DFT results

ScHfOs2 (Fm-3m), (311) slab, alt. termination | DFT-r2SCAN | surface energy σ: 2.70 J/m²
LuCuGa3 (P4/nmm) | DFT-r2SCAN | net magnetic moment μ: 0.00 μB/atom
ThNi2H2 (P6/mmm), (20-21) slab, non-spin-polarized | r2SCAN+rVV10 | surface energy σ: 1.69 J/m²
NC-Si-Si-NH2 dimer structure (ε = +1%) | VASP (PBE, initial state) | ΔEB(Si 2p) of the right atom: 0.25 eV
Ba3TiO5 (P63mc), element: O, temperature: 1200, vacancies: 2 | PET-MAD, by classical dynamics (remark: an upper limit) | log10 O self-diffusivity (or upper limit) in MD simulations with a universal machine-learned force field at T = 1200 K and 2% O-site vacancy concentration: -7.22 cm²/s | log₁₀ σ_O (ionic, 1200 K, 2% of O sites vacant, universal-potential MD, value or upper limit): -2.00 S/cm
cation-first GaInP2-on-GaInAs2 heterojunction at a strain of −0.8% | Our DFT code (PBE) (remark: positive if it keeps its carrier in the second material) | valence band edge offset: 0.246 eV | ΔEc: 0.558 eV
NaBiO3 (Cmcm), gap: HSE06, wavelength: 589, thickness: 500 | an independent-particle absorption spectrum (r2SCAN, shifted to HSE06's gap) | computed energy of the absorption threshold above the fundamental gap: 0.25 eV | 589 nm refractive index: 2.41 | birefringence at 589 nm: 0.248
beta-TaON | DFT-r2SCAN | electronic dielectric permittivity εel (r2SCAN meta-GGA): 7.91
Na3AlBr6 (R3) | r2SCAN+rVV10 | calculated density: 3.55 g/cc | E_coh: 3.14 eV atom⁻¹
YRhGa (Pnma) | DFT-PBE | cell volume per atom: 19.2 Å3/atom
YCu2PbP2 (P-3m1) | DFT-r2SCAN | formation energy: -0.66 eV atom⁻¹
LaCuGa3 (I4mm) | DFT-r2SCAN | cell volume per atom: 19.1 Å3/atom; vs measured: volume = 19.17 Å³/atom (293 K, diffraction)
Si: silicon with 3 N added, in charge state −1, structure 688e44 | Our DFT code (PBEsol) | E − E_start: -3.88 eV
LaPdGe2 (Cmcm), (131) slab | DFT-r2SCAN | surface energy σ: 0.94 J/m²
crystal of GaSb with zinc doping of 10^20.02 per cm³, thermally annealed at 400 °C following 700 °C growth at anion share 0.65 under hydrogen at 10^−1 bar | VASP (PBEsol with hybrid band edges) (remark: in holes, at the solubility limit) | doping limit in cm⁻³ (log10): 20.38
BaNi2Ge2 (I4/mmm), (103) slab, non-spin-polarized | r2SCAN+rVV10 | electron work function: 3.13 eV
WS2, doped with 10^19.5 cm⁻³ Ta, grown at 900 °C with anion share 0 | VASP (PBEsol with hybrid band edges) (remark: an upper limit) | log₁₀(compensating charge density/cm⁻³): 12
Mg2GaSbO6 (R3), (11-20) slab, against: GaAs | HSE06, with the vacuum from r2SCAN+rVV10 | HSE06 ionization potential: 9.07 eV | EA (HSE06): 4.55 eV
ZnGa7Te8 (R3m) | DFT-r2SCAN | calculated density: 5.30 g/cc | E_coh: 2.88 eV atom⁻¹ | D(EF): 0.195 per eV per atom
pyrite-type MgO2, compare: mixture | RPBE | GGA-RPBE atomic volume: 10.15 Å3/atom | RPBE enthalpy of formation ΔHf at 0 K: -1.507 eV atom⁻¹; vs measured: formation enthalpy = -148.9 kcal/mol (298 K)
Li6Al2TiO8 (P-1) | DFT-r2SCAN | cell volume per atom: 10.2 Å3/atom
AlSbO4 (P-421m) | DFT-HSE06 | computed lowest direct bandgap: 3.66 eV
InAlO3 (P63/mmc) | DFT-PBE | computed bandgap energy: 2.16 eV
SrIF (Pnma) | DFT-r2SCAN | net magnetic moment μ: 0.00 μB/atom
Pt2CuGa (P4/mmm), (100) slab | DFT-r2SCAN | surface energy σ: 1.66 J/m²
LiMgRhSn (F-43m) | DFT-r2SCAN | formation energy: -0.55 eV atom⁻¹
LiCaN (Pnma), element: Li, temperature: 600, vacancies: 2 | PET-MAD, by classical dynamics (remark: perhaps an upper limit) | log10 Li self-diffusivity (or upper limit) in MD simulations with a universal machine-learned force field at T = 600 K and 2% Li-site vacancy concentration: -5.67 cm²/s
Hg2P2Se6 (C2/c), (001) slab | HSE06, with the vacuum from r2SCAN+rVV10 | HSE06 ionization potential: 6.16 eV | EA (HSE06): 4.24 eV
Rh5AuBe4 (P4/mmm), (001) slab | RPBE | RPBE ΔE_ads(*N): -0.61 eV | RPBE ΔE_ads(*O): 0.47 eV | ΔE_N* − ΔE_O* (RPBE): -1.09 eV
HoCuPb (P63mc) | DFT-r2SCAN (remark: 4f moments left out) | net magnetic moment μ: 0.00 μB/atom
AlTe2 (R-3m) | r2SCAN+rVV10 | cell volume per atom: 32.3 Å3/atom
LiBiF6 (R-3) | r2SCAN+rVV10 | largest principal effective mass of holes: 12.83 m_0 | splitting between the top two valence bands at the VBM: 0.14 eV | smallest splitting between the lowest and next conduction bands near the conduction band minimum: 5.00 eV | closest approach in energy of the top valence band to the next lower band around the VBM: 0.00 eV